Simulation summary

Within PBEsol, tetragonal Fe<sub>7</sub>Al in No. 139 (+3.6% biaxial strain in the (001) plane) is found to have a magnetization M of 1.92 μ_B/atom.
BaPdSe2O6 in C2/c was studied in HSE06 (remark: doubtful), where its effective mass of electrons equals 2.51 m_0.
Within M06-2X, C2Cl4N3P in Cmcm (+1% biaxial strain in the (001) plane) is found to have a theoretical minimum direct band gap of 7.615 eV.
Within PET-MAD-S 1.6+D3(BJ) (machine-learned potential), tetragonal ScB<sub>4</sub>Sb<sub>5</sub> in No. 82 (remark: without LO-TO splitting) is found to have a highest Γ-point phonon frequency of 540 cm-1.
trigonal ordered In<sub>0.5</sub>Sc<sub>0.5</sub>N in No. 156 was studied in AM05 (remark: doubtful: it includes the strain energy of another functional's geometry), where its total energy with respect to the P-3m1 configuration with 50% unlike-atom pairs equals 3.476 meV per atom.
Within AM05, Ag9Cu in P4/m (remark: doubtful: it includes the strain energy of another functional's geometry) is found to have an E<sub>form</sub> of 0.04 eV/atom.
Within MACE-MPA-0 (machine-learned potential), cubic TiAg in No. 221 (on the lattice of TiRu) is found to have a second-order elastic constant C<sub>11</sub> of 233.8 GPa, a second-order elastic constant C<sub>12</sub> of 244.1 GPa and a second-order elastic constant C<sub>44</sub> of 106.0 GPa.
Within rVV10, monoclinic Sc<sub>5</sub>Pb<sub>4</sub> in No. 12 (remark: doubtful: it includes the strain energy of another functional's geometry) is found to have an E<sub>form</sub> of -0.31 eV/atom.
Within r2SCAN, CdSrSc4O8 in P-31m is found to have a theoretical energy band gap of 1.16 eV.
trigonal ordered Hg<sub>0.125</sub>Cd<sub>0.875</sub>S<sub>0.75</sub>Se<sub>0.25</sub> in No. 156 was studied in r2SCAN, where its optical absorption threshold at 10 per micron equals 2.780 eV, its spectral reflectance at 589 nm equals 19.82 %, its refractive index at a wavelength of 589 nm equals 2.574, its k (589 nm) equals 0.259, its refractive index at a wavelength of 193 nm equals 2.261 and its k (193 nm) equals 1.546.
tetragonal Ni<sub>3</sub>Ag in No. 139 was studied in HSE12s, where its theoretical energy band gap equals 0.00 eV.
Within MGGAC, Hf3Zr3GaBi2 in P-62m (+4.5% biaxial strain in the (11-20) plane) is found to have a N(E) within ~0.2 eV of E<sub>F</sub> of 0.269 states/eV per atom.
Within LDA, Bi2Te3-type In2Te3 in R-3m (at 0.5 GPa) is found to have a volume per atom of 28.9 Å3/atom. As measured, In2Te3 (F-43m) at ambient pressure has a volume of 35.18 Å³/atom (diffraction).
monoclinic C<sub>6</sub>HCl<sub>2</sub>N<sub>3</sub>O<sub>6</sub> in No. 5 was studied in r²SCAN+rVV10 (remark: doubtful), where its hole effective mass m<sub>h</sub>* harmonically averaged over directions equals 6.123 m_0.
Within PBEsol, Sr2Zn3Ga4Si in P-4m2 is found to have a volume per atom of 19.8 Å3/atom.
Within vdW-DF3-opt1, tetragonal Cs<sub>2</sub>TeCl<sub>4</sub>I<sub>2</sub> in No. 87 is found to have a volume per atom of 34.7 Å3/atom.
Within PET-OMat-S (machine-learned potential), monoclinic Pb<sub>3</sub>CdSeTe<sub>3</sub> in No. 8 is found to have an E<sub>form</sub> of -0.42 eV/atom.
Within GLLB-SC, orthorhombic Sc<sub>2</sub>S<sub>2</sub>Se in No. 71 (+3% shear strain between [001] and [100]) is found to have a hole effective mass m<sub>h</sub>* harmonically averaged over directions of 0.405 m_0.
cubic Xe (xenon) in No. 225 was studied in HSE06+D3, where its density equals 3.043 g cm⁻³, its mean nearest-neighbour (NN) spacing equals 4.662 Å, its lattice constant a equals 6.593 Å and its mean Xe-site bond distance (CN = 12) equals 4.662 Å. When Xe (Fm-3m) is measured, a = 6.25 Å (fcc). When Xe (fcc, Fm-3m) is measured, the density is 3.784 g/cm³ (4 K).
Within SCAN, Nb2W7 in P-3m1 (remark: doubtful) is found to have a N(E) within ~0.2 eV of E<sub>F</sub> of 0.378 states/eV per atom.
Within PBEsol, tetragonal BeAg2GeO4 in I-4 is found to have a K<sub>0</sub> of 130 GPa.
BaCa3S4 in Cmmm (Imma order) was studied in HSE06, where its density equals 3.126 g cm⁻³, its mean nearest-neighbour (NN) spacing equals 2.895 Å, its lattice constant a equals 8.354 Å, its b-axis length equals 11.79 Å and its c lattice constant equals 4.161 Å.
Within PBEsol, orthorhombic VMnCoPt in No. 47 (remark: doubtful) is found to have a volume per atom of 12.1 Å3/atom.
MnIr2Sn4 in R-3m was studied in LDA (remark: not the ground state), where its N(E) within ~0.2 eV of E<sub>F</sub> equals 0.791 states/eV per atom, its spin polarization near the Fermi level equals -35.20 % and its highest spin magnetic moment among all atomic sites equals 2.975 μ_B.
Within r2SCAN, tetragonal YSbO<sub>4</sub> in No. 141 is found to have an E<sub>form</sub> of -2.50 eV/atom.
Within r2SCAN, orthorhombic ordered Ta<sub>0.5</sub>Nb<sub>0.5</sub>NiSi in No. 31 (at 16 GPa) is found to have a volume per atom of 12.5 Å3/atom.
orthorhombic Na<sub>2</sub>Pd<sub>3</sub>O<sub>4</sub> in No. 71 was studied in MACE-MPA-0 (machine-learned potential), where its volume per atom equals 12.6 Å3/atom.
tetragonal Co<sub>2</sub>B (dicobalt boride) in No. 140 was studied in PBEsol, where its isotropic aggregate V<sub>S</sub> equals 3.690 km s⁻¹ and its Debye temperature from elastic wave velocities equals 605.8 K.
Within LDA, ZnO2 in Fm-3m is found to have a volume per atom of 9.4 Å3/atom.
monoclinic SbAlCl<sub>6</sub> in No. 12 was studied in CHGNet 0.3.0+D3(BJ) (machine-learned potential), where its volume per atom equals 27.7 Å3/atom.
Within r2SCAN, Mg3Au2Zn in Cmmm is found to have a lattice constant a of 4.480 Å, a b-axis length of 13.51 Å, a c lattice constant of 3.432 Å, a density of 8.507 g cm⁻³, a mean nearest-neighbour (NN) spacing of 2.798 Å and a min. Au–1NN distance of 2.773 Å.
Within rev-vdW-DF2, orthorhombic TaWV<sub>2</sub>S<sub>8</sub> in No. 25 (spins alternating (010) planes) is found to have a volume per atom of 18.0 Å3/atom.